Computed values

When half-Heusler ScAuSn is calculated with DFT (r2SCAN), the enthalpy of formation is -0.85 eV/atom.
When CsMgAlF6 [F-43m] is calculated with DFT (r2SCAN), the enthalpy of formation is -3.54 eV/atom.
We ran DFT (r2SCAN) on cubic KMn2F6 [Fm-3m] and found that its enthalpy of formation is -2.97 eV/atom.
We ran hybrid DFT (HSE06) on tetragonal LiCu2SbS4 [P-42m] and found that its net magnetization is 0.00 μB per atom.
We ran DFT (PBE) on orthorhombic Cs2TiS3 [Cmcm] and found that its net magnetization is 0.00 μB per atom.
We ran r2SCAN+rVV10 on tetragonal BiZnO2I [P4mm] and found that its volume per atom is 20.3 Å^3/atom.
When orthorhombic CaRuRh [Cmcm] is calculated with DFT (r2SCAN), the volume per atom is 17.6 Å^3/atom.
When monoclinic Ca2(OH)4·3H2O [C2] is calculated with DFT (r2SCAN), the calculated band gap is 5.39 eV.
We ran DFT (PBEsol) on trigonal NaBa2NCl2 [P-3m1] and found that its net magnetization is 0.00 μB per atom.
When defect chalcopyrite cadmium thiogallate [I-4] is calculated with DFT (r2SCAN), the enthalpy of formation is -0.85 eV/atom.
When tetragonal RbSiF5 [P4/mmm] is calculated with r2SCAN+rVV10, the net magnetization is 0.00 μB per atom.
We ran DFT (PBE) on cubic Cs2RbYF6 [Fm-3m] and found that its volume per atom is 23.6 Å^3/atom. Experimentally, Cs2RbYF6 (Fm-3m) has a volume of 22.29 Å³/atom (diffraction).
When millerite (nickel(II) sulfide) [R3m] is calculated with DFT (r2SCAN), the enthalpy of formation is -0.45 eV/atom. As measured, it has a formation enthalpy of -82 kJ/mol, or -0.425 eV/atom (millerite, 298.15 K).
When tetragonal RbCr2OSe2 [P4/mmm] is calculated with DFT (r2SCAN), the enthalpy of formation is -1.39 eV/atom.
We ran hybrid DFT (HSE06) on rhombohedral NeBe3AlF9 [R32] and found that its calculated minimum direct band gap is 10.43 eV.
We ran r2SCAN+rVV10 on tetragonal Pb2ThKrO4 [P4/mmm] and found that its volume per atom is 21.6 Å^3/atom.
When triclinic Cr2VO5 [P-1] (transition: Curie) is calculated with PBE force theorem, the force-theorem Weiss temperature is 122 K.
We ran DFT (r2SCAN) on rhombohedral GdTi3Ni3Sn4 [R3m] and found that its volume per atom is 19.6 Å^3/atom.
When AgSiF6 [P21] is calculated with DFT (r2SCAN), the calculated band gap is 1.03 eV.
We ran DFT (r2SCAN) on Hf6NiAs2 [P-62m] and found that its net magnetization is 0.00 μB per atom.
When TlBiO2 [Pmc21] is calculated with r2SCAN+rVV10, the net magnetization is 0.00 μB per atom.
We ran DFT (r2SCAN) on Na14Cd2O9 [P-3] and found that its enthalpy of formation is -1.36 eV/atom.
When TlSe-type thallium indium disulfide [I4/mcm] is calculated with hybrid DFT (HSE06), the calculated minimum direct band gap is 1.49 eV. Experiment gives TlInS2 (monoclinic layered, C2/c) a smallest direct gap of 2.28 eV (300 K, optical measurements).
We ran DFT (r2SCAN) on Cs6Tl2Pb3Sn4 [P1] (no spin) and found that its ρ_calc is 4.97 g/cm³ and its cohesive energy E_c is 2.31 eV/atom.
We ran r2SCAN+rVV10 on rhombohedral Ba2CuO2Br [R-3m] and found that its volume per atom is 25.7 Å^3/atom. In experiments on Ba2CuO2Br (R-3m), the volume is 25.94 Å³/atom (diffraction).
We ran DFT (r2SCAN) on tetragonal SrReRhSi2 [P4/nmm] and found that its volume per atom is 18.2 Å^3/atom.
We ran r2SCAN+rVV10 on PbIBr [Pnma] and found that its ρ_calc is 7.00 g/cm³, its signed distance to the hull of all other phases (positive above) is 6 meV atom⁻¹ and its cohesive energy E_c is 2.90 eV/atom.
When orthorhombic BaPdP2 [Cmcm] is calculated with DFT (r2SCAN), the calculated band gap is 0.00 eV.
When monoclinic bismuth diselenide [C2/m] is calculated with HSE06+D3, the calculated band gap is 1.34 eV.
We ran r2SCAN+U on monoclinic vanadyl arsenate [Cc] and found that its volume per atom is 12.5 Å^3/atom. As measured, VO(AsO4) (P21/c) has a volume of 11.92 Å³/atom (298 K, diffraction).
We ran DFT (r2SCAN) on monoclinic Rb2LaSbS4 [Cm] and found that its ρ_calc is 3.88 g/cm³, its signed distance to the hull of all other phases (positive above) is 56 meV atom⁻¹ and its cohesive energy E_c is 3.94 eV/atom.
When monoclinic strontium zinc tungstate [P2_1/c] is calculated with DFT (PBE), the volume per atom is 12.9 Å^3/atom. As measured, it has a volume of 12.52 Å³/atom (diffraction).